Relaxed structures from a DFT study of interstitial Mg in SrBi2Ta2O9 (Cmc21)

They can include metastable forms and reference structures, such as a clean host or a free molecule. Learned potentials proposed many of the starting structures, and made any amorphous part.

A periodic cell (Bi36MgO162Sr18Ta36, charge +1, atomic moments summing to 0.8 μB), relaxed in r2SCAN:
253
Lattice="12.5713 8.3291 0 12.5713 -8.3291 0 0 0 -16.6749" pbc="T T T"
Bi 7.543 -1.206 -16.291
Bi 17.581 -1.185 -16.299
Bi 5.011 1.541 -16.313
Bi 20.102 1.552 -16.266
Bi 7.519 4.312 -16.282
Bi 17.565 4.333 -16.228
O 10.468 -2.691 -15.524
O 14.67 -2.712 -15.534
O 2.064 0.084 -15.536
O 22.982 0.084 -15.535
O 10.459 2.857 -15.53
O 14.673 2.87 -15.527
O 10.842 -5.506 -15.406
O 14.241 -5.509 -15.401
O 14.254 0.048 -15.399
O 10.882 0.053 -15.399
O 10.848 5.609 -15.413
O 14.235 5.615 -15.41
O 6.297 -2.686 -15.094
O 18.83 -2.684 -15.107
O 6.271 0.09 -15.105
O 18.883 0.08 -15.089
O 6.274 2.853 -15.115
O 18.821 2.86 -15.064
O 12.547 -7.191 -14.086
O 12.57 -1.644 -14.084
O 8.63 -0.997 -14.117
O 16.518 -1.018 -14.137
O 3.932 1.754 -14.131
O 21.177 1.772 -14.063
O 12.568 3.923 -14.089
O 8.607 4.517 -14.109
O 16.506 4.564 -14.125
Ta 14.656 -6.935 -14.018
Sr 12.559 -4.166 -13.987
Ta 10.48 -1.387 -14.012
Ta 14.672 -1.383 -14.02
Sr 12.579 1.396 -13.999
Ta 23.026 1.393 -14.003
Ta 10.458 4.176 -14.021
Ta 14.648 4.177 -14.019
Sr 12.552 6.951 -13.99
Bi 7.544 -4.348 -13.508
Bi 17.577 -4.342 -13.537
Bi 5.031 -1.559 -13.506
Bi 20.094 -1.555 -13.537
Bi 7.549 1.208 -13.54
Bi 17.601 1.221 -13.514
O 14.697 -2.865 -12.75
O 2.111 -0.085 -12.751
O 10.464 2.686 -12.755
O 10.453 -2.863 -12.744
O 23.019 -0.097 -12.748
O 14.693 2.702 -12.75
O 10.869 -5.611 -12.621
O 14.26 -5.615 -12.631
O 10.893 -0.063 -12.624
O 14.282 -0.062 -12.632
O 10.866 5.489 -12.629
O 14.269 5.501 -12.632
O 18.84 -2.895 -12.358
O 6.305 -2.864 -12.314
O 6.288 -0.091 -12.331
O 18.87 -0.101 -12.336
O 6.298 2.685 -12.341
O 18.826 2.696 -12.304
O 16.523 -4.581 -11.356
O 8.627 -4.546 -11.313
O 12.583 -3.927 -11.309
O 3.959 -1.761 -11.341
O 21.192 -1.795 -11.312
O 8.634 0.995 -11.341
O 16.535 0.992 -11.348
Ta 10.483 1.355 -11.26
O 12.594 1.624 -11.314
O 12.577 7.169 -11.312
Sr 12.572 -6.962 -11.216
Ta 10.475 -4.187 -11.227
Ta 14.678 -4.186 -11.241
Sr 12.596 -1.409 -11.213
Ta 14.683 1.369 -11.239
Sr 12.59 4.146 -11.229
Ta 10.464 6.913 -11.236
Ta 14.679 6.918 -11.246
Bi 7.509 4.274 -10.851
Bi 7.552 -1.237 -10.764
Bi 5.025 1.524 -10.756
Bi 17.579 -1.176 -10.726
Bi 20.125 1.544 -10.724
Bi 17.612 4.294 -10.747
O 10.474 -2.699 -9.966
O 14.705 -2.715 -9.964
O 2.095 0.056 -9.959
O 23.057 0.066 -9.967
O 10.483 2.841 -9.987
O 14.733 2.841 -9.969
O 14.301 0.046 -9.854
O 10.891 0.056 -9.851
O 10.9 5.592 -9.852
O 14.297 5.585 -9.858
O 10.897 -5.506 -9.846
O 14.288 -5.514 -9.85
O 18.812 -2.766 -9.612
O 6.269 0.045 -9.555
O 6.312 2.824 -9.573
O 6.315 -2.706 -9.55
O 18.909 0.056 -9.538
O 18.856 2.866 -9.53
O 8.639 -1.022 -8.551
O 16.546 -1.018 -8.573
O 3.969 1.719 -8.587
O 21.207 1.747 -8.617
O 12.616 3.881 -8.565
O 8.668 4.519 -8.564
O 16.545 4.538 -8.561
O 12.588 -7.175 -8.505
Ta 10.472 -6.937 -8.459
Sr 12.598 -4.15 -8.453
O 12.603 -1.616 -8.548
Ta 10.496 -1.369 -8.469
Ta 14.704 -1.38 -8.458
Ta 2.114 1.391 -8.461
Ta 10.511 4.128 -8.502
Ta 14.7 4.159 -8.465
Sr 12.63 6.956 -8.511
Sr 12.607 1.369 -8.437
Bi 20.134 -1.724 -8.13
Bi 17.609 -4.375 -8.011
Bi 7.53 -4.296 -7.987
Bi 5.045 -1.582 -8.011
Bi 7.549 1.183 -7.985
Bi 17.778 1.194 -7.778
O 14.725 -2.858 -7.184
O 10.548 -2.828 -7.193
O 2.146 -0.086 -7.18
O 23.056 -0.085 -7.189
O 10.509 2.694 -7.185
O 14.705 2.696 -7.168
O 10.836 -5.593 -7.071
O 14.315 -5.61 -7.068
O 14.3 -0.063 -7.061
O 10.893 -0.047 -7.071
O 11.013 5.457 -7.116
O 14.309 5.5 -7.069
O 18.902 -2.998 -6.865
O 6.287 -2.858 -6.774
O 6.263 -0.102 -6.78
O 6.289 2.628 -6.781
O 18.924 -0.321 -6.705
O 19.017 2.686 -6.679
O 21.324 -1.892 -5.948
O 16.55 -4.543 -5.756
O 12.611 -3.922 -5.787
O 8.629 1.018 -5.803
O 16.539 0.952 -5.763
Ta 10.684 6.828 -5.757
O 12.61 7.203 -5.798
Sr 12.589 -6.931 -5.688
O 8.665 -4.259 -5.729
Ta 14.707 -4.177 -5.679
Ta 10.557 -4.139 -5.691
O 3.985 -1.734 -5.687
Ta 2.144 -1.408 -5.678
Sr 12.592 -1.383 -5.654
Ta 10.471 1.361 -5.681
Ta 14.691 1.362 -5.667
O 12.604 1.594 -5.725
Sr 12.634 4.077 -5.676
Bi 7.508 -1.254 -5.222
Bi 5.038 1.525 -5.225
Bi 7.497 4.267 -5.239
Bi 17.417 -1.305 -5.085
Bi 20.572 0.071 -5.081
Bi 17.455 4.412 -5.071
Mg 20.119 2.727 -5.001
O 10.58 -2.691 -4.385
O 14.682 -2.703 -4.407
O 23.034 -0.01 -4.442
O 2.066 0.074 -4.407
O 10.471 2.842 -4.407
O 14.733 2.86 -4.405
O 10.926 -5.495 -4.328
O 14.266 -5.503 -4.285
O 10.864 0.048 -4.281
O 14.302 0.047 -4.269
O 10.944 5.555 -4.317
O 14.223 5.608 -4.307
O 18.84 -2.704 -4.049
O 6.251 -2.612 -3.985
O 6.279 0.104 -4.007
O 18.665 0.074 -3.965
O 6.281 2.838 -4.002
O 18.673 3.054 -3.776
O 21.199 1.827 -3.361
O 12.497 -7.185 -2.98
O 16.511 -1.099 -2.987
O 8.61 -1.049 -2.99
O 3.932 1.729 -2.961
O 12.591 3.887 -2.96
O 8.625 4.552 -2.99
O 16.453 4.679 -3.014
Ta 10.458 -6.915 -2.94
Ta 14.662 -6.927 -2.905
Sr 12.554 -4.148 -2.868
O 12.591 -1.611 -2.932
Ta 10.452 -1.376 -2.893
Ta 14.641 -1.394 -2.868
Sr 12.572 1.369 -2.866
Ta 10.458 4.161 -2.903
Ta 14.618 4.174 -2.88
Sr 12.562 6.961 -2.866
Bi 17.567 -4.38 -2.412
Bi 4.982 -1.48 -2.405
Bi 7.531 1.214 -2.425
Bi 17.633 1.296 -2.402
Bi 7.464 -4.208 -2.28
Bi 20.092 -1.639 -2.311
O 22.901 -0.06 -1.658
O 10.45 -2.854 -1.619
O 14.661 -2.886 -1.623
O 2.059 -0.092 -1.646
O 10.458 2.698 -1.628
O 14.734 2.695 -1.625
O 10.754 -5.612 -1.531
O 14.227 -5.627 -1.514
O 10.873 -0.055 -1.507
O 14.308 -0.056 -1.486
O 10.869 5.509 -1.536
O 14.225 5.497 -1.495
O 18.774 -2.924 -1.184
O 6.22 -2.821 -1.192
O 6.277 -0.083 -1.212
O 18.891 -0.05 -1.183
O 6.284 2.659 -1.23
O 18.858 2.693 -1.134
O 16.49 -4.601 -0.237
O 12.543 -3.957 -0.205
O 21.174 -1.813 -0.216
O 3.918 -1.737 -0.211
O 8.625 0.996 -0.206
O 12.575 1.631 -0.199
O 12.512 7.21 -0.216
Sr 12.532 -6.936 -0.097
O 8.58 -4.477 -0.139
Ta 10.442 -4.172 -0.107
Ta 14.65 -4.198 -0.115
Sr 12.566 -1.408 -0.093
Ta 23.029 -1.39 -0.132
O 16.53 1.016 -0.117
Ta 10.472 1.367 -0.115
Ta 14.687 1.374 -0.104
Sr 12.541 4.147 -0.092
Ta 14.646 6.933 -0.121

A periodic cell (Bi16MgO72Sr8Ta16, charge +2), relaxed in HSE06:
113
Lattice="0 0 -11.1166 0 11.1055 -5.5583 12.5713 -2.7764 0" pbc="T T T"
O 10.456 8.457 -15.521
O 1.706 8.386 -15.411
O 6.285 8.466 -15.139
O 3.943 7.339 -14.152
O 8.654 4.541 -14.137
O 0.022 6.742 -14.075
Ta 10.497 4.2 -14.014
Ta 2.105 6.987 -13.987
Sr 0.015 9.755 -13.983
Bi 5.062 9.581 -13.486
Bi 7.521 6.717 -13.32
O 10.492 2.732 -12.752
O 2.086 5.535 -12.69
O 10.483 8.277 -12.734
O 1.733 2.795 -12.621
O 10.86 5.511 -12.602
O 1.741 8.33 -12.626
O 6.155 2.731 -12.452
O 6.11 5.447 -12.461
O 6.259 8.265 -12.302
O 8.633 6.635 -11.373
Ta 10.615 1.326 -11.26
O 12.556 1.673 -11.285
O 12.555 7.187 -11.322
O 3.929 9.494 -11.275
Sr 0.028 1.365 -11.213
O 3.936 3.889 -11.199
Ta 2.116 4.191 -11.208
Ta 10.476 6.929 -11.224
Sr 0.019 6.978 -11.222
Ta 2.054 9.767 -11.218
O 8.65 1.425 -11.119
Mg 5.722 4.433 -10.873
Bi 5.12 1.417 -10.744
Bi 8.406 3.559 -10.692
Bi 4.871 7.372 -10.693
Bi 7.58 -1.258 -10.601
O 10.493 2.967 -10.042
O 10.487 8.437 -9.966
O 2.064 0.07 -9.932
O 1.676 2.84 -9.859
O 2.068 5.647 -9.912
O 1.673 8.395 -9.864
O 10.883 0.095 -9.833
O 6.413 2.899 -9.792
O 10.847 5.66 -9.806
O 6.304 0.073 -9.504
O 5.989 5.802 -9.535
O 6.265 8.501 -9.538
O 8.671 4.287 -8.668
O 8.654 -0.994 -8.564
O 3.948 1.71 -8.573
O 12.552 -1.594 -8.529
Ta 2.117 1.432 -8.458
O 12.548 3.944 -8.533
O 3.881 7.493 -8.52
Ta 10.523 -1.369 -8.411
Sr 0.039 4.183 -8.402
Ta 10.578 4.21 -8.37
Ta 2.082 7.008 -8.435
Sr 0.003 9.799 -8.421
Bi 7.324 6.761 -8.157
Bi 7.611 1.188 -7.848
Bi 4.993 3.964 -7.774
Bi 4.999 9.595 -7.823
O 10.534 2.699 -7.185
O 2.108 5.545 -7.152
O 10.447 8.266 -7.175
O 2.06 -0.01 -7.147
O 10.892 -0.029 -7.051
O 1.727 2.774 -7.086
O 1.628 8.32 -7.072
O 10.83 5.523 -7.033
O 6.284 2.617 -6.798
O 6.29 5.424 -6.805
O 6.264 8.205 -6.822
O 6.32 -0.104 -6.74
O 8.663 1.033 -5.794
O 3.952 3.84 -5.799
O 3.913 9.383 -5.806
Sr 0.023 1.398 -5.65
Ta 2.076 4.189 -5.66
O 0.031 4.42 -5.741
O 12.56 7.202 -5.736
Ta 2.048 9.73 -5.659
Ta 10.508 1.388 -5.648
O 8.627 6.548 -5.646
Sr 0.016 6.965 -5.599
Ta 10.437 6.975 -5.631
Bi 5.069 1.479 -5.205
Bi 7.641 4.471 -5.202
Bi 7.586 -1.223 -5.104
Bi 5.031 7.136 -5.143
O 1.986 0.085 -4.352
O 10.512 2.879 -4.415
O 2.109 5.617 -4.359
O 10.888 0.084 -4.274
O 1.711 2.844 -4.297
O 10.901 5.641 -4.273
O 6.244 5.592 -4.057
O 6.339 0.158 -4.003
O 6.318 2.846 -4.049
O 3.926 1.705 -3.066
O 8.643 -0.999 -3.045
O 12.539 -1.548 -2.904
Ta 10.47 -1.404 -2.914
Ta 2.101 1.436 -2.877
Sr 0.031 4.207 -2.895
Bi 5.052 4.03 -2.718
Bi 7.444 1.309 -2.451
O 2.078 -0.019 -1.589
O 10.78 -0.033 -1.477
O 6.328 -0.024 -1.141

A periodic cell (Bi16MgO72Sr8Ta16, charge +1, net moment 1 μB), relaxed in HSE06 with forces of up to 0.15 eV/Å left:
113
Lattice="0 0 -11.1166 0 11.1055 -5.5583 12.5713 -2.7764 0" pbc="T T T"
O 10.5 8.401 -15.508
O 1.679 8.378 -15.43
O 6.234 8.444 -15.104
O 12.57 3.949 -14.078
O 8.645 4.545 -14.141
O 3.908 7.332 -14.128
Ta 10.467 4.186 -14.028
Ta 2.058 6.965 -14.006
Sr 12.568 6.969 -14.03
Bi 7.514 6.822 -13.505
Bi 4.963 9.505 -13.463
Bi 5.231 3.993 -13.282
O 10.51 2.728 -12.746
O 2.119 5.495 -12.742
O 10.849 5.55 -12.661
O 10.534 8.318 -12.747
O 1.714 2.753 -12.64
O 1.686 8.298 -12.649
O 6.353 2.472 -12.266
O 6.23 8.212 -12.34
O 6.489 5.449 -12.242
O 8.772 0.921 -11.482
O 0.021 10.003 -11.365
Ta 10.686 1.31 -11.315
O 3.961 3.784 -11.303
Sr 12.569 4.177 -11.264
O 0.045 4.435 -11.347
O 8.679 6.853 -11.294
Ta 10.557 6.969 -11.268
O 3.9 9.318 -11.33
Sr 0.055 1.331 -11.243
Ta 2.14 4.162 -11.242
Ta 2.067 9.735 -11.231
Bi 7.485 -1.226 -10.703
Bi 4.857 1.496 -10.597
Bi 7.993 2.857 -10.594
Mg 7.561 5.516 -10.551
Bi 4.862 7.184 -10.581
O 2.054 0.068 -9.972
O 10.48 2.782 -10.001
O 2.093 5.638 -9.969
O 10.591 8.409 -9.953
O 10.956 0.019 -9.903
O 1.694 2.84 -9.878
O 10.932 5.618 -9.916
O 1.623 8.389 -9.88
O 6.275 0.133 -9.608
O 6.175 8.53 -9.557
O 6.067 2.899 -9.544
O 6.119 5.868 -9.335
O 8.652 4.602 -8.907
O 8.653 -0.996 -8.572
O 3.896 1.702 -8.597
O 12.516 3.925 -8.559
O 3.837 7.413 -8.587
Ta 10.483 -1.349 -8.471
O 0.019 1.169 -8.529
Ta 10.465 4.215 -8.497
Ta 2.012 6.977 -8.463
Ta 2.042 1.406 -8.442
Sr 0.009 4.189 -8.433
Sr 12.553 6.991 -8.438
Bi 5.083 4.08 -7.936
Bi 4.957 9.606 -7.902
Bi 7.512 1.173 -7.798
Bi 7.448 6.881 -7.792
O 2.11 -0.063 -7.188
O 10.379 2.762 -7.211
O 2.072 5.507 -7.199
O 10.492 8.299 -7.177
O 10.88 0.005 -7.121
O 1.709 2.753 -7.084
O 10.783 5.53 -7.126
O 1.637 8.291 -7.088
O 6.232 -0.168 -6.76
O 6.282 2.705 -6.754
O 6.161 8.212 -6.756
O 6.317 5.443 -6.701
O 8.639 1.012 -5.789
O 12.544 1.66 -5.787
O 12.55 7.165 -5.778
O 3.898 9.351 -5.783
Sr 0.003 1.422 -5.672
Ta 10.483 1.404 -5.7
O 3.925 3.855 -5.736
Ta 2.1 4.184 -5.682
Sr 12.537 4.179 -5.661
O 8.618 6.656 -5.726
Ta 10.463 6.96 -5.673
Ta 2.062 9.708 -5.679
Bi 7.44 -1.288 -5.208
Bi 4.985 1.664 -5.094
Bi 7.532 4.347 -5.099
Bi 4.97 7.092 -5.066
O 2.109 0.074 -4.405
O 10.475 2.859 -4.413
O 2.051 5.637 -4.404
O 10.877 0.066 -4.329
O 1.694 2.834 -4.327
O 10.873 5.601 -4.327
O 6.265 0.129 -4.048
O 6.308 2.903 -3.963
O 6.29 5.692 -3.941
O 8.673 -1.026 -3.025
O 0.035 1.168 -2.995
O 3.931 1.763 -3.023
Sr 0.045 4.199 -2.961
Ta 10.509 -1.383 -2.941
Ta 2.092 1.423 -2.899
Bi 7.564 1.061 -2.522
O 2.088 -0.053 -1.627
O 11.002 -0.044 -1.579
O 6.361 -0.215 -1.301

A periodic cell (Bi16MgO72Sr8Ta16), relaxed in HSE06 with forces of up to 0.16 eV/Å left:
113
Lattice="0 0 -11.1166 0 11.1055 -5.5583 12.5713 -2.7764 0" pbc="T T T"
O 10.486 8.397 -15.496
O 1.701 8.386 -15.418
O 6.237 8.442 -15.15
O 8.652 4.536 -14.191
O 0.023 6.735 -14.082
O 3.919 7.334 -14.15
Ta 10.46 4.204 -14.026
Ta 2.075 6.967 -14
Sr 12.57 6.964 -14.008
Bi 7.432 6.887 -13.695
Bi 5.087 3.969 -13.433
Bi 4.913 9.52 -13.421
O 10.543 2.734 -12.746
O 2.118 5.495 -12.734
O 10.533 8.306 -12.723
O 1.696 2.744 -12.635
O 10.858 5.54 -12.638
O 1.683 8.293 -12.639
O 6.316 5.512 -12.505
O 6.23 8.218 -12.382
O 6.207 2.518 -12.35
O 8.75 1.009 -11.458
O 3.935 3.781 -11.372
O 3.881 9.313 -11.359
Ta 10.644 1.331 -11.315
O 0.044 4.43 -11.33
O 8.646 6.747 -11.325
O 0.007 9.971 -11.319
Sr 0.042 1.35 -11.223
Ta 2.119 4.169 -11.232
Sr 12.558 4.177 -11.246
Ta 10.493 6.949 -11.248
Ta 2.039 9.728 -11.219
Mg 7.406 5.353 -10.942
Bi 7.499 -1.194 -10.718
Bi 4.892 1.556 -10.682
Bi 4.87 7.184 -10.621
Bi 8.111 2.902 -10.156
O 2.077 0.078 -9.954
O 10.546 2.825 -9.977
O 2.125 5.631 -9.957
O 10.919 0.039 -9.884
O 1.701 2.837 -9.862
O 10.901 5.614 -9.867
O 1.654 8.376 -9.862
O 10.535 8.403 -9.945
O 6.312 0.174 -9.591
O 5.974 2.966 -9.586
O 6.165 8.548 -9.579
O 6.201 5.856 -9.51
O 8.65 -1.026 -8.567
O 3.887 7.391 -8.585
O 12.568 -1.605 -8.535
Ta 10.493 -1.357 -8.452
O 3.896 1.713 -8.536
O 8.705 4.532 -8.545
O 0.016 6.693 -8.539
Ta 2.064 1.411 -8.436
Sr 0.001 4.179 -8.418
Ta 10.55 4.227 -8.416
Ta 2.057 6.967 -8.441
Sr 0.009 9.769 -8.43
Bi 5.004 4.018 -7.952
Bi 7.457 6.806 -7.958
Bi 4.993 9.625 -7.904
Bi 7.534 1.086 -7.798
O 2.069 -0.066 -7.176
O 10.495 2.734 -7.171
O 2.111 5.498 -7.182
O 10.519 8.288 -7.165
O 10.862 -0.008 -7.089
O 1.688 2.747 -7.073
O 10.924 5.531 -7.073
O 1.678 8.289 -7.072
O 6.266 2.701 -6.796
O 6.301 5.436 -6.815
O 6.21 8.211 -6.814
O 6.107 -0.196 -6.643
O 0.013 4.417 -5.752
O 8.661 6.592 -5.782
O 3.922 9.367 -5.777
Sr 12.568 -1.376 -5.66
Ta 10.491 1.397 -5.659
O 3.924 3.808 -5.736
Ta 2.097 4.168 -5.667
Ta 10.475 6.961 -5.665
Ta 2.077 9.721 -5.664
O 0.015 9.969 -5.742
O 8.664 1.046 -5.649
Sr 0.012 6.943 -5.617
Bi 7.429 -1.228 -5.167
Bi 7.514 4.34 -5.213
Bi 4.958 7.144 -5.189
Bi 4.993 1.621 -5.137
O 2.104 0.062 -4.395
O 10.534 2.861 -4.392
O 2.074 5.627 -4.391
O 10.92 0.051 -4.3
O 1.693 2.825 -4.308
O 10.902 5.611 -4.305
O 6.292 5.729 -4.108
O 6.265 0.153 -3.972
O 6.29 2.925 -4.02
O 8.676 -1.008 -2.978
O 0.037 1.142 -2.992
O 3.919 1.748 -3.035
Ta 10.491 -1.379 -2.927
Ta 2.08 1.418 -2.889
Sr 0.041 4.211 -2.937
Bi 7.517 1.214 -2.442
O 2.101 -0.057 -1.615
O 10.995 -0.044 -1.55
O 6.346 -0.167 -1.243

A periodic cell (Bi16MgO72Sr8Ta16, charge +2), relaxed in DD-RSH-CAM with forces of up to 0.12 eV/Å left:
113
Lattice="0 0 -11.1166 0 11.1055 -5.5583 12.5713 -2.7764 0" pbc="T T T"
O 10.507 8.418 -15.495
O 1.699 8.378 -15.434
O 6.26 8.481 -15.127
O 8.693 4.538 -14.179
O 3.916 7.31 -14.17
O 0.024 6.758 -14.088
Ta 10.522 4.201 -14.025
Ta 2.078 6.988 -13.994
Sr 0.015 9.769 -14.004
Bi 5.055 9.586 -13.426
Bi 7.517 6.736 -13.245
O 10.531 2.772 -12.731
O 2.039 5.557 -12.683
O 10.547 8.323 -12.709
O 1.751 2.809 -12.641
O 10.856 5.54 -12.632
O 1.736 8.341 -12.65
O 6.143 2.65 -12.488
O 6.214 5.354 -12.429
O 6.21 8.223 -12.296
O 8.657 6.72 -11.371
Ta 10.631 1.332 -11.269
O 12.555 1.651 -11.291
O 12.561 7.173 -11.339
O 3.901 9.499 -11.303
Sr 0.038 1.367 -11.228
O 3.934 3.943 -11.22
Ta 2.115 4.194 -11.221
Ta 10.505 6.934 -11.234
Sr 0.01 6.968 -11.236
Ta 2.024 9.771 -11.23
O 8.673 1.437 -11.139
Mg 5.695 4.487 -10.802
Bi 5.146 1.415 -10.714
Bi 8.4 3.524 -10.688
Bi 4.812 7.406 -10.618
Bi 7.58 -1.269 -10.542
O 10.515 2.938 -10.027
O 2.023 0.054 -9.929
O 10.882 0.073 -9.871
O 1.694 2.836 -9.883
O 2.039 5.636 -9.913
O 1.663 8.392 -9.893
O 10.571 8.405 -9.936
O 6.418 2.923 -9.841
O 10.841 5.639 -9.842
O 6.334 0.092 -9.507
O 5.956 5.86 -9.504
O 6.234 8.525 -9.54
O 8.69 4.232 -8.682
O 8.677 -1.028 -8.588
O 3.934 1.684 -8.61
O 12.548 3.963 -8.561
O 3.837 7.503 -8.552
O 12.56 -1.561 -8.546
Ta 2.113 1.435 -8.472
Ta 10.545 -1.367 -8.424
Sr 0.047 4.186 -8.428
Ta 10.577 4.21 -8.384
Ta 2.041 7.007 -8.444
Sr 12.566 7.026 -8.438
Bi 7.278 6.783 -8.118
Bi 7.599 1.185 -7.789
Bi 4.968 9.603 -7.753
Bi 4.988 3.97 -7.692
O 10.585 2.739 -7.157
O 2.027 0.009 -7.145
O 10.893 -0.001 -7.089
O 1.74 2.786 -7.112
O 10.828 5.548 -7.071
O 2.064 5.567 -7.146
O 1.615 8.333 -7.092
O 10.487 8.304 -7.146
O 6.251 2.577 -6.795
O 6.308 5.4 -6.791
O 6.197 8.169 -6.833
O 6.336 -0.139 -6.738
O 8.689 1.054 -5.817
O 3.934 3.873 -5.805
O 0.036 4.393 -5.753
O 12.562 7.195 -5.753
O 3.883 9.396 -5.82
Sr 0.022 1.401 -5.674
Ta 10.525 1.387 -5.657
Ta 2.052 4.19 -5.665
Ta 2.02 9.731 -5.665
O 8.657 6.541 -5.627
Sr 0.011 6.956 -5.622
Ta 10.461 6.972 -5.638
Bi 7.581 -1.247 -5.055
Bi 5.075 1.479 -5.135
Bi 7.672 4.514 -5.15
Bi 5.018 7.124 -5.058
O 1.954 0.072 -4.355
O 10.558 2.848 -4.394
O 2.065 5.604 -4.358
O 10.892 0.064 -4.303
O 1.709 2.836 -4.319
O 10.926 5.622 -4.305
O 6.37 0.172 -4.007
O 6.302 2.857 -4.037
O 6.254 5.599 -4.037
O 8.667 -1.065 -3.08
O 3.905 1.685 -3.094
O 12.553 -1.522 -2.899
Ta 10.496 -1.404 -2.92
Ta 2.087 1.434 -2.885
Sr 0.032 4.207 -2.91
Bi 5.086 4.011 -2.667
Bi 7.438 1.281 -2.422
O 2.053 -0.003 -1.588
O 10.78 -0.001 -1.515
O 6.333 -0.06 -1.145

A periodic cell (Bi16MgO72Sr8Ta16, charge +1, net moment 1 μB), relaxed in DD-RSH-CAM with forces of up to 0.13 eV/Å left:
113
Lattice="0 0 -11.1166 0 11.1055 -5.5583 12.5713 -2.7764 0" pbc="T T T"
O 1.671 8.363 -15.455
O 10.54 8.381 -15.502
O 6.209 8.469 -15.108
O 8.675 4.529 -14.158
O 0.001 6.742 -14.099
O 3.885 7.332 -14.148
Ta 10.492 4.187 -14.036
Ta 2.04 6.966 -14.014
Sr 12.566 6.973 -14.045
Bi 7.516 6.828 -13.463
Bi 4.954 9.488 -13.402
Bi 5.264 3.987 -13.21
O 10.551 2.744 -12.747
O 1.707 2.769 -12.665
O 2.075 5.523 -12.726
O 10.858 5.561 -12.682
O 1.673 8.313 -12.675
O 10.553 8.335 -12.739
O 6.214 8.175 -12.348
O 6.363 2.464 -12.239
O 6.548 5.421 -12.225
O 8.774 0.96 -11.474
O 3.876 9.335 -11.366
O 0.015 9.989 -11.371
Sr 0.048 1.334 -11.258
Ta 10.687 1.315 -11.321
O 3.938 3.809 -11.328
Sr 12.567 4.168 -11.277
O 0.041 4.42 -11.344
O 8.697 6.83 -11.312
Ta 10.571 6.968 -11.276
Ta 2.119 4.161 -11.247
Ta 2.049 9.733 -11.236
Bi 7.483 -1.229 -10.643
Bi 4.849 1.496 -10.549
Bi 7.982 2.829 -10.534
Mg 7.598 5.52 -10.528
Bi 4.87 7.168 -10.526
O 2.016 0.042 -9.955
O 10.478 2.772 -10.003
O 2.058 5.612 -9.953
O 10.951 0.012 -9.925
O 1.695 2.823 -9.901
O 10.939 5.614 -9.935
O 1.624 8.373 -9.904
O 10.605 8.396 -9.947
O 6.298 0.166 -9.621
O 6.039 2.916 -9.552
O 6.132 8.574 -9.565
O 6.155 5.909 -9.338
O 8.675 4.598 -8.918
O 8.674 -1.015 -8.606
O 3.872 1.675 -8.601
O 12.513 3.938 -8.581
O 3.817 7.391 -8.596
Ta 10.5 -1.35 -8.48
O 0.012 1.184 -8.542
Sr 0.006 4.191 -8.454
Ta 10.478 4.22 -8.507
Ta 1.991 6.973 -8.47
Sr 12.556 6.996 -8.453
Ta 2.021 1.406 -8.446
Bi 5.1 4.06 -7.897
Bi 7.445 6.868 -7.762
Bi 4.956 9.592 -7.844
Bi 7.519 1.166 -7.731
O 2.061 -0.033 -7.168
O 10.418 2.78 -7.21
O 2.027 5.532 -7.183
O 10.52 8.318 -7.172
O 10.878 0.014 -7.144
O 1.695 2.769 -7.11
O 10.794 5.542 -7.15
O 1.632 8.306 -7.116
O 6.271 -0.211 -6.756
O 6.266 2.67 -6.763
O 6.133 8.18 -6.765
O 6.355 5.408 -6.711
O 8.662 1.026 -5.806
O 12.542 1.644 -5.798
O 3.902 3.857 -5.768
O 12.552 7.154 -5.793
O 3.873 9.365 -5.803
Sr 0.002 1.418 -5.689
Ta 10.508 1.405 -5.708
Ta 2.087 4.181 -5.691
Sr 12.543 4.174 -5.679
O 8.644 6.661 -5.74
Ta 10.478 6.958 -5.681
Ta 2.04 9.708 -5.684
Bi 7.44 -1.272 -5.152
Bi 4.983 1.672 -5.042
Bi 7.54 4.359 -5.04
Bi 4.975 7.097 -5.025
O 2.065 0.048 -4.388
O 10.886 0.059 -4.353
O 10.513 2.843 -4.41
O 2.025 5.611 -4.39
O 10.883 5.59 -4.351
O 1.687 2.824 -4.35
O 6.306 0.172 -4.053
O 6.278 2.938 -3.962
O 6.323 5.73 -3.936
O 8.694 -1.007 -3.04
O 0.027 1.187 -3.005
O 3.906 1.746 -3.041
Sr 0.043 4.201 -2.968
Ta 10.524 -1.382 -2.949
Ta 2.072 1.423 -2.906
Bi 7.569 1.056 -2.488
O 2.051 -0.025 -1.61
O 10.988 -0.027 -1.597
O 6.398 -0.248 -1.312
